First-principles data

Crystal  Space group  System  Functional  Remark  Result  measured
MnTe  Cmcm  -1% uniaxial strain along [010]  MACE-MPA-0 (machine-learned potential)  doubtful: it relaxed to a cell whose proportions differ from the given one's by over 8%  cell volume per atom 23.9 Å³/atom  unstrained MnTe (P63/mmc): volume = 25.70 Å³/atom (300 K, diffraction)
monoclinic In5AlP4As2  Cm  -  DFT-r2SCAN  -  directional harmonic mean hole mass ⟨1/mh*⟩⁻¹ 0.182 mₑ  -
monoclinic Y3ScSi6N8O6  Cm  +1% uniaxial strain parallel to [100]  DFT-PBEsol  -  largest Y–ligand distance in the first coordination shell 2.909 angstrom; avg. transverse strain εT -0.224 %  -
trigonal ordered SnSSe0.5Te0.5  P3m1  -  rev-vdW-DF2  -  density of states N(E) averaged over approximately EF ± 0.2 eV 0.536 states/eV per atom  -
orthorhombic LaTiNS2  I212121  -  DFT-PBE  -  cell volume per atom 18.3 Å³/atom  -
GeBi2Te4  -  2D sheet, +1.6% in-plane uniaxial strain perpendicular to the shortest lattice vector  DFT-PBE  -  conduction-band effective mass 0.11 mₑ  -
orthorhombic KBiS2  Imma  -  MACE-MPA-0+D3(BJ) (machine-learned potential)  -  energy difference ΔE with respect to the R-3m ordered configuration 117.1 meV per atom  -
rhombohedral WSSe  R3m  (0001)-plane biaxial strain: +1.5%  GW (G0W0@PBE)  -  calculated band gap 1.20 eV  WSSe (R3m): optical gap = 1.84 eV (film, 1 layer, photoluminescence band centre)
tetragonal TaSF2  P4/mmm  (001)-plane biaxial strain: -1%  PET-MAD-S 1.6 (machine-learned potential)  -  E_strained − E_unstrained 3.378 meV per atom; average in-plane stress (tensile positive) -2.881 GPa  -
1T-PtSe2  -  (0001)-plane biaxial strain: -2%  PBE+D3(BJ)  -  min. optical phonon freq. at Γ (imag. as negative) 164.0 1/cm  -
tetragonal CoNi4Al5  P4/mmm  -  DFT-PBE  -  density of states N(E) averaged over approximately EF ± 0.2 eV 0.479 states/eV per atom  -
tetragonal PbZrO3  P4mm  (001)-plane biaxial strain: +1.5%  DFT-PBEsol  -  min. optical phonon freq. at Γ (imag. as negative) -69.11 1/cm  -